{"compound": "lithium niobate-type magnesium metatitanate", "method": "PET-OMAD-S (machine-learned potential)", "remark": "without LO-TO splitting", "highest zone-center phonon frequency [cm-1]": 772, "measured": "MgTiO3 (R-3): highest zone-centre phonon 714 cm⁻¹ (powder, 293 K, Raman spectroscopy)"}
{"compound": "AuAgRbKCs₂P₂", "space_group": "P1", "method": "AM05", "remark": "doubtful", "mean electron effective mass [m_e]": 0.35}
{"compound": "SrN₃Cl", "space_group": "P2₁/m", "method": "SevenNet-0 (machine-learned potential)", "formation energy [eV/atom]": -0.9}
{"compound": "InNiRuSc", "space_group": "F4̄3m", "method": "MACE-MPA-0 (machine-learned potential)", "longitudinal speed of sound in a polycrystal [km/s]": 5.042, "transverse speed of sound in a polycrystal [km/s]": 2.517, "elastic Debye temperature [K]": 332.6}
{"compound": "RhLaH₆", "space_group": "R3̄m", "method": "PBEsol+DMFT", "largest lasting moment of a d shell in the paramagnet [μB]": 0.000, "largest instantaneous moment of a d shell [μB]": 1.129}
{"compound": "TiPt2In", "space_group": "P4/mmm", "system": "on the lattice of ScPt2In", "method": "HSE06", "density of states within about 0.2 eV of the Fermi level [states/eV per atom]": 0.516, "mean Fermi velocity [10⁵ m/s]": 4.412}
{"compound": "TiMn₂Mg₂", "space_group": "I4/mmm", "method": "WC", "remark": "doubtful", "density of states within about 0.2 eV of the Fermi level [states/eV per atom]": 0.825, "spin polarisation near the Fermi level [%]": -34.34, "largest spin moment on one atom [μB]": 2.979}
{"compound": "hafnium dioxide", "space_group": "Pmn2₁", "system": "under +2.25% shear between [100] and [010]", "method": "PBEsol", "energy relative to the unstrained cell [meV/atom]": 1.602, "shear stress [GPa]": 2.061}
{"compound": "MoW₅", "space_group": "P3̄m1", "system": "at the lattice parameters of Ta₅Mo", "method": "PBEsol+DMFT", "largest lasting moment of a d shell in the paramagnet [μB]": 0.070, "largest instantaneous moment of a d shell [μB]": 1.732, "mass enhancement of the quasiparticles": 1.020}
{"compound": "Al₂GaIn₅O₁₂", "space_group": "P1", "system": "+3% equibiaxial strain in (100)", "method": "PBEsol", "remark": "without LO-TO splitting", "highest zone-center phonon frequency [cm-1]": 686}
{"compound": "Sr₂CP₂BrI", "space_group": "Cm", "method": "r²SCAN", "hole mass (harmonic mean over directions) [m_e]": 0.677}
{"compound": "SnMg₄S₄Te", "space_group": "R3m", "method": "AM05", "formation energy [eV/atom]": -1.1}
{"compound": "Mg₂CaH₆", "space_group": "P4/mmm", "system": "(110)-plane biaxial strain: +2.4%, cell clamped out of plane", "method": "PBEsol", "calculated band gap [eV]": 2.2}
{"compound": "PdIrMg₄Ge₂", "space_group": "P6̄m2", "method": "r2SCAN+SOC", "volume [Å³/atom]": 17}
{"compound": "CdCaSi", "space_group": "P6₃/mmc", "method": "HSE06", "remark": "without LO-TO splitting", "highest zone-center phonon frequency [cm-1]": 292}
{"compound": "wurtzite aluminium phosphide", "system": "(0001)-plane biaxial strain: +1.6%, cell clamped out of plane", "method": "r2SCAN50", "calculated smallest direct gap [eV]": 5.302, "measured": "unstrained AlP (phase not stated): smallest direct gap 3.62 eV (77 K)"}
{"compound": "AuKO", "space_group": "I4/mmm", "method": "r²SCAN", "hole mass (harmonic mean over directions) [m_e]": 3.675}
{"compound": "Cd₄STe₃", "space_group": "P3m1", "method": "r²SCAN", "calculated band gap [eV]": 0.7}
{"compound": "AlGa₂In₂Sb₅", "space_group": "R3m", "method": "HSE06", "calculated band gap [eV]": 0.3}
{"compound": "In2SnTe5", "space_group": "P1", "method": "PBEsol", "remark": "doubtful", "mean electronic relative permittivity": 16.40, "long-wavelength refractive index (mean over directions)": 4.049}
{"compound": "In₂YRbF₆", "space_group": "R3", "system": "at 1.5 GPa", "method": "HSE06", "volume [Å³/atom]": 20}
{"compound": "chlorine", "space_group": "I4/m", "method": "HSE06+D3", "volume [Å³/atom]": 36, "measured": "Cl (Cmce): volume 28.86 Å³/atom (113 K, diffraction)"}
{"compound": "Be3MgCd2Se6", "space_group": "C2", "method": "PET-MAD-S 1.6 (machine-learned potential)", "volume [Å³/atom]": 22}
{"compound": "Sr2Zn3Al5", "space_group": "P-4m2", "method": "PBEsol", "phonon-limited resistivity at 300 K [μΩ cm]": 17}
{"compound": "Hg₂Cd₃SeTe₄", "space_group": "R3m", "system": "-2.4% equibiaxial strain in (101̄0)", "method": "PBEsol", "lowest optical phonon at the zone centre (negative if imaginary) [cm⁻¹]": 14.78}
{"compound": "SnIn₂MgAs₄", "space_group": "I4̄2m", "system": "+0.5% equibiaxial strain in (001)", "method": "HSE06", "calculated band gap [eV]": 0.8}
{"compound": "Nb₃W₅", "space_group": "P4̄m2", "system": "at the lattice parameters of W₅Mo₃", "method": "PBEsol", "resistivity from phonons at 300 K (in the basal plane) [μΩ cm]": 40.65, "resistivity from phonons at 300 K (along c) [μΩ cm]": 37.97, "electron-phonon coupling constant λ": 0.596, "electrons' mean free path at 300 K [nm]": 3.560}
{"compound": "Ni₂Al₃", "space_group": "Immm", "method": "r²SCAN", "lattice constant a [Å]": 2.800, "lattice constant b [Å]": 3.632, "lattice constant c [Å]": 12.79, "density [g/cm³]": 5.065, "mean distance to the nearest neighbour [Å]": 2.417, "measured": "Ni2Al3 (P-3m1): density 4.787 g/cm³ (X-ray)"}
{"compound": "Y2Co2Cu", "space_group": "Immm", "method": "v2-sregTM", "density of states within about 0.2 eV of the Fermi level [states/eV per atom]": 0.799, "spin polarisation near the Fermi level [%]": -9.14, "largest spin moment on one atom [μB]": 0.455}
{"compound": "SBr", "space_group": "Aea2", "system": "at 4 GPa", "method": "PET-OMat-S+D3(BJ) (machine-learned potential)", "volume [Å³/atom]": 23, "measured": "SBr (Aea2) at ambient pressure: volume 30.02 Å³/atom (diffraction)"}
{"compound": "Ta4CuAg2", "space_group": "Cmmm", "method": "HSE06", "remark": "without LO-TO splitting", "highest zone-center phonon frequency [cm-1]": 307}
{"compound": "AuAs", "space_group": "Cmcm", "method": "HSE06", "volume [Å³/atom]": 22}